With PBE, we obtain for AlTaO₄ in P4̄m2 an a-axis length of 3.405 Å, a unit-cell edge length c of 5.199 Å, a crystal density of 7.494 g/cc and an average nearest-neighbor distance of 1.913 Å. When AlTaO4 (alumotantite, Pbcn) is measured, the density is 7.47 g/cm³.
Calculations on GaBP₂ in P3m1 (-1% biaxial strain in the (0001) plane) with PBEsol yield an a-axis length of 3.454 Å, a unit-cell edge length c of 5.927 Å, a crystal density of 3.865 g/cc, an average nearest-neighbor distance of 2.067 Å, a shortest P–neighbor distance in the first coordination shell of 1.972 Å and a longest P bond length in the first coordination shell of 2.332 Å.
With PBE+U, we obtain for Ba₂Ni₇F₁₈ in P1̄ an a-axis length of 6.996 Å, a lattice parameter b of 7.305 Å and a unit-cell edge length c of 7.537 Å. Experimentally, it has a = 6.937, b = 7.229, c = 7.456 Å (diffraction, on the paper's own axes).
Calculations on Sc₃Ga₂AlN₆ in Cm (at 16 GPa) with r2SCAN yield an a-axis length of 10.93 Å, a lattice parameter b of 3.306 Å, a unit-cell edge length c of 7.509 Å, a crystal density of 4.730 g/cc, an average nearest-neighbor distance of 1.927 Å and a shortest N–neighbor distance in the first coordination shell of 1.806 Å.
With PBE, we obtain for In₂GaNAs₂ in Imm2 (+2.4% biaxial strain in the (010) plane) an a-axis length of 4.015 Å, a lattice parameter b of 12.07 Å, a unit-cell edge length c of 5.744 Å, a crystal density of 5.528 g/cc, an average nearest-neighbor distance of 2.311 Å and a shortest In–neighbor distance in the first coordination shell of 2.207 Å.
With PBE+U, we obtain for Cd₆MnO₈ in Fm3̄m an a-axis length of 9.413 Å.
Calculations on ordered Ba₀.₅Sr₀.₅TiO₃ in Fm3̄m (+1% biaxial strain in the (111) plane) with PBE yield an a-axis length of 8.018 Å, a crystal density of 5.371 g/cc, an average nearest-neighbor distance of 2.168 Å, a shortest Ba–neighbor distance in the first coordination shell of 2.820 Å, a longest Ba bond length in the first coordination shell of 2.849 Å and a (111) out-of-plane strain of -0.538 %.
With r2SCAN, we obtain for Ba2AuSbTe4 in Pmmm an a-axis length of 4.725 Å, a lattice parameter b of 6.512 Å, a unit-cell edge length c of 9.790 Å, a crystal density of 6.084 g/cc and an average nearest-neighbor distance of 3.228 Å.
With PBEsol, we obtain for tetragonal SrTiO₃ an a-axis length of 5.496 Å, a unit-cell edge length c of 7.816 Å, a crystal density of 5.162 g/cc, an average nearest-neighbor distance of 2.088 Å, a shortest Sr–neighbor distance in the first coordination shell of 2.632 Å and a longest Sr bond length in the first coordination shell of 2.885 Å. When SrTiO3 (I4/mcm) is measured, a = 5.507, c = 7.796 Å (50 K). When SrTiO3 (tausonite, cubic perovskite, Pm-3m) is measured, the density is 5.12 g/cm³.
With PBE, we obtain for Mo in Im3̄m (at 10 GPa) an a-axis length of 3.122 Å, a crystal density of 10.48 g/cc, an average nearest-neighbor distance of 2.703 Å, a shortest Mo–neighbor distance in the first coordination shell of 2.703 Å, a longest Mo bond length in the first coordination shell of 2.703 Å and a volumetric strain of -3.529 %. As measured, Mo (bcc, Im-3m) at ambient pressure has a = 3.142 Å (X-ray diffraction) and a density of 10.2 g/cm³ (298 K).
Calculations on Sr₂Hg₂CTe in P6̄ with PBE yield an a-axis length of 8.006 Å, a unit-cell edge length c of 8.861 Å, a crystal density of 7.252 g/cc, an average nearest-neighbor distance of 2.905 Å, a shortest Te–neighbor distance in the first coordination shell of 3.203 Å and a longest Te bond length in the first coordination shell of 3.511 Å.
Calculations on MnFe3Pd2Pt2 in P4mm (-3.6% uniaxial strain along [001]) with PBE yield an a-axis length of 2.798 Å, a unit-cell edge length c of 14.39 Å, a crystal density of 12.17 g/cc, an average nearest-neighbor distance of 2.666 Å, a shortest Pd–neighbor distance in the first coordination shell of 2.654 Å and a longest Pd bond length in the first coordination shell of 2.798 Å.
With rev-vdW-DF2, we obtain for BN in Fmm2 (-1% uniaxial strain along [010]) an a-axis length of 2.513 Å, a lattice parameter b of 6.492 Å, a unit-cell edge length c of 4.344 Å, a crystal density of 2.326 g/cc, an average nearest-neighbor distance of 1.449 Å and a shortest N–neighbor distance in the first coordination shell of 1.449 Å. In the lab, unstrained BN (amorphous) shows a density of 2.28 g/cm³ (296 K).
Calculations on ZrCr₆Ga₂Al₄ in Immm with PBE yield an a-axis length of 5.014 Å, a lattice parameter b of 8.578 Å and a unit-cell edge length c of 8.721 Å.
With PBEsol, we obtain for ordered Mg₀.₇₅Zn₀.₂₅O in P3m1 (-1.5% biaxial strain in the (11-20) plane) an a-axis length of 3.261 Å, a unit-cell edge length c of 10.03 Å, a crystal density of 3.580 g/cc, an average nearest-neighbor distance of 1.967 Å, a shortest O–neighbor distance in the first coordination shell of 1.958 Å and a longest O bond length in the first coordination shell of 1.993 Å.
With PBEsol, we obtain for ordered In₀.₅Ga₀.₅P₀.₅As₀.₅ in P3m1 (+1.2% biaxial strain in the (0001) plane) an a-axis length of 4.105 Å, a unit-cell edge length c of 6.705 Å, a crystal density of 4.929 g/cc, an average nearest-neighbor distance of 2.482 Å, a shortest As–neighbor distance in the first coordination shell of 2.454 Å and a longest As bond length in the first coordination shell of 2.576 Å.
Calculations on HfTi₈ in Amm2 with PBEsol yield an a-axis length of 2.827 Å, a lattice parameter b of 4.553 Å, a unit-cell edge length c of 23.69 Å, a crystal density of 6.115 g/cc, an average nearest-neighbor distance of 2.679 Å and a shortest Hf–neighbor distance in the first coordination shell of 2.671 Å.
Calculations on Pb3SiGe4 in P3m1 (-0.75% uniaxial strain along [1-100]) with PBEsol yield an a-axis length of 4.295 Å, a unit-cell edge length c of 14.24 Å, a crystal density of 6.828 g/cc, an average nearest-neighbor distance of 2.566 Å, a shortest Ge–neighbor distance in the first coordination shell of 2.443 Å and a longest Ge bond length in the first coordination shell of 2.687 Å.
With PBEsol, we obtain for K2CoNiF6 in P4/mmm (-0.5% biaxial strain in the (001) plane) (remark: doubtful: the run may have ended in a false, metastable or unconverged electronic or spin state) an a-axis length of 3.974 Å, a unit-cell edge length c of 8.112 Å, a crystal density of 4.017 g/cc, an average nearest-neighbor distance of 2.156 Å, a shortest Co–neighbor distance in the first coordination shell of 1.987 Å and a longest Co bond length in the first coordination shell of 2.041 Å.
With PBEsol, we obtain for alpha-CsSnBr₃ an a-axis length of 5.782 Å, a crystal density of 4.220 g/cc, an average nearest-neighbor distance of 3.131 Å, a shortest Cs–neighbor distance in the first coordination shell of 4.089 Å and a longest Cs bond length in the first coordination shell of 4.089 Å. As measured, it has a = 5.796 Å (cubic perovskite, synchrotron powder XRD).
Calculations on BaSrHf2O6 in Fm-3m (-1% biaxial strain in the (111) plane) with PBE yield an a-axis length of 8.338 Å, a crystal density of 7.771 g/cc, an average nearest-neighbor distance of 2.254 Å, a shortest Hf–neighbor distance in the first coordination shell of 2.084 Å, a longest Hf bond length in the first coordination shell of 2.084 Å and a (111) out-of-plane strain of 0.776 %.
With PBE, we obtain for GaAl2N3 in P3m1 (+1% biaxial strain in the (0001) plane) an a-axis length of 3.189 Å, a unit-cell edge length c of 15.22 Å, a crystal density of 4.106 g/cc, an average nearest-neighbor distance of 1.923 Å, a shortest N–neighbor distance in the first coordination shell of 1.911 Å and a longest N bond length in the first coordination shell of 1.993 Å.
Calculations on beta-LiAl in Fd3̄m (-1% biaxial strain in the (111) plane) with PBEsol yield an a-axis length of 6.284 Å, a crystal density of 1.816 g/cc, an average nearest-neighbor distance of 2.712 Å, a shortest Al–neighbor distance in the first coordination shell of 2.714 Å, a longest Al bond length in the first coordination shell of 2.742 Å and a (111) out-of-plane strain of 0.280 %. In the lab, unstrained LiAl (δ, cubic, Fd-3m) shows a density of 1.725 g/cm³. In the lab, unstrained LiAl (δ, cubic, Fd-3m) shows a = 6.37 Å.
Calculations on In3GaSe4 in I-42m (-0.75% uniaxial strain along [001]) with r2SCAN yield an a-axis length of 8.148 Å, a unit-cell edge length c of 6.542 Å, a crystal density of 5.583 g/cc, an average nearest-neighbor distance of 2.668 Å, a shortest Ga–neighbor distance in the first coordination shell of 2.438 Å and a longest Ga bond length in the first coordination shell of 2.438 Å.
With PBE+U, we obtain for La₃CoPbO₈ in Cmcm an a-axis length of 5.968 Å, a lattice parameter b of 17.96 Å and a unit-cell edge length c of 7.682 Å.
With PBE, we obtain for PbSnF4 in P21 an a-axis length of 5.293 Å, a lattice parameter b of 5.306 Å, a unit-cell edge length c of 8.252 Å, a crystal density of 5.760 g/cc and a lattice angle β of the conventional cell of 90.95 degrees. In the lab, PbSnF4 (tetragonal, P4/nmm) shows a density of 6.57 g/cm³ (X-ray density).
With PBEsol, we obtain for CoNi₂Cu in C2/m (-1% biaxial strain in the (001) plane) an a-axis length of 8.071 Å, a lattice parameter b of 2.426 Å, a unit-cell edge length c of 4.338 Å, a crystal density of 9.492 g/cc, an average nearest-neighbor distance of 2.426 Å and a shortest Ni–neighbor distance in the first coordination shell of 2.426 Å.
Calculations on ordered Mg₀.₅Zn₀.₅O in P3m1 with LDA yield an a-axis length of 3.230 Å, a unit-cell edge length c of 20.30 Å, a crystal density of 4.406 g/cc, an average nearest-neighbor distance of 1.951 Å, a shortest O–neighbor distance in the first coordination shell of 1.941 Å and a longest O bond length in the first coordination shell of 1.968 Å.
Calculations on AlB₂N₃ in Cmcm with rev-vdW-DF2 yield an a-axis length of 2.669 Å, a lattice parameter b of 14.45 Å, a unit-cell edge length c of 5.852 Å, a crystal density of 2.668 g/cc and an average nearest-neighbor distance of 1.507 Å.
Calculations on TiHfCN in P4/mmm (+1% biaxial strain in the (001) plane) with PBE yield an a-axis length of 3.169 Å, a unit-cell edge length c of 4.484 Å, a crystal density of 9.306 g/cc, an average nearest-neighbor distance of 2.241 Å, a shortest Ti–neighbor distance in the first coordination shell of 2.241 Å and a longest Ti bond length in the first coordination shell of 2.242 Å.
With PBEsol, we obtain for TlPbI₂Br in P4/mmm (at 1.5 GPa) an a-axis length of 6.075 Å, a unit-cell edge length c of 5.647 Å, a crystal density of 5.937 g/cc, an average nearest-neighbor distance of 3.174 Å, a shortest I–neighbor distance in the first coordination shell of 3.038 Å and a longest I bond length in the first coordination shell of 3.038 Å.
With PBE+D3(BJ), we obtain for BiSb₃STe₅ in R3m an a-axis length of 4.237 Å, a unit-cell edge length c of 58.67 Å, a crystal density of 6.795 g/cc and an average nearest-neighbor distance of 2.986 Å.